Formula & Space group & System & Method & Result & measured \\
\hline
BaSrTi2O6 & P4/mmm & -1.5% biaxial strain in the (001) plane & DFT (LDA) & calculated lowest direct band-gap energy E$_{dir}$ 1.820 eV & BaSrTi2O6 (alloy, Pm-3m): smallest direct gap 3.96 eV (film, optical transmittance) \\
Ba$_{2}$SrTi$_{3}$O$_{9}$ & Cmm2 & (010) biaxial strain, ε = -2.4% & rigid-ion Morse (force field) & volume 12.2 A^3/atom & - \\
TiSiO4 & Cmmm & - & PW91+U & conduction-band effective mass 0.89 m0 & - \\
TiCrN2 & P4/mmm & on the lattice of TiMoN2 & DFT-PBE & density of states within about 0.2 eV of the Fermi energy 0.370 states/eV per atom; average v$_{F}$ 5.195 10⁵ m/s; spin polarization near the Fermi level -11.83 %; maximum site-projected spin moment 2.447 μB & - \\